Computed values

With vdW-DF3-opt1, we obtain for Cu3Au-type Pt3In (uniaxial [001] strain of +3.6%) (remark: without LO-TO splitting) a highest Γ-point phonon frequency of 180 1/cm.
With LDA, we obtain for CaAg2GeS4 (space group I222) a frequency of the lowest Γ-point optical mode (negative values denote imaginary frequencies) of 47.30 1/cm.
With rSCAN, we obtain for L12 PtNi3 (space group Pm-3m) a near-Fermi-level density of states (DOS, window half-width ≈ 0.2 eV) of 1.266 states/eV per atom, an avg. Fermi velocity vF of 2.917 10⁵ m/s, a spin polarization ratio near the Fermi energy of -75.34 % and a highest spin moment of any atom of 0.838 μB.
Calculations on PtNi3Si2 (space group P4mm) with PBEsol yield a ρλ perpendicular to the c-axis of 22.33 10⁻¹⁶ Ω m², a ρ0 × λ (∥ c) of 34.32 10⁻¹⁶ Ω m², a Poisson's ratio (Hill) of 0.367, a polycrystalline longitudinal elastic wave velocity vl of 5.564 km s⁻¹, a transverse acoustic velocity vT in polycrystalline form of 2.551 km s⁻¹ and an elastic-constant Debye temperature TD of 374.8 K.
With MACE-MPA-0 (machine-learned potential), we obtain for Hf4NiAl (space group I422) (remark: without LO-TO splitting) a highest Γ-point phonon frequency of 274 1/cm.
With MS0, we obtain for Ca2AgIn (space group P4/mmm) (remark: doubtful) an avg. Fermi velocity vF of 6.065 10⁵ m/s.
With mBEEF, we obtain for SrIrCuZn (space group R3m) (uniaxial [1-100] strain of -0.5%) a near-Fermi-level density of states (DOS, window half-width ≈ 0.2 eV) of 0.418 states/eV per atom and an avg. Fermi velocity vF of 5.024 10⁵ m/s.
Calculations on Ca2PdAu (space group Fm-3m) with r²SCAN yield a near-Fermi-level density of states (DOS, window half-width ≈ 0.2 eV) of 0.462 states/eV per atom and an avg. Fermi velocity vF of 7.037 10⁵ m/s.
With PBEsol, we obtain for NaAlPb2O6 (space group R3) a me* of 0.27 mₑ.
Calculations on PbYAgS2Se (space group Cmcm) (lattice fixed to that of BaYAgS2Se) with HSE06 yield a frequency of the lowest Γ-point optical mode (negative values denote imaginary frequencies) of -62.67 1/cm.
Calculations on AlB2-type chromium diboride (space group P6/mmm) (strained +1.5% in shear between [1-100] and [11-20]) with HSE06 yield a near-Fermi-level density of states (DOS, window half-width ≈ 0.2 eV) of 0.172 states/eV per atom, a spin polarization ratio near the Fermi energy of 6.92 %, a highest spin moment of any atom of 2.473 μB, a strain energy Es of 1.560 meV atom⁻¹ and a shear component of the stress tensor of 4.164 GPa. Measurements on CrB2 (P6/mmm) find an ordered moment of 0.5 μB (for Cr, in a cycloidal order, by neutron scattering, on a very thin sample).
Calculations on ordered In0.25Ga0.5Al0.25 (space group Pmmm) with r²SCAN yield a near-Fermi-level density of states (DOS, window half-width ≈ 0.2 eV) of 0.390 states/eV per atom, an avg. Fermi velocity vF of 10.71 10⁵ m/s, an intraband plasma frequency ωp (isotropic average) of 9.886 eV and a direction-averaged ρλ of 7.121 10⁻¹⁶ Ω m².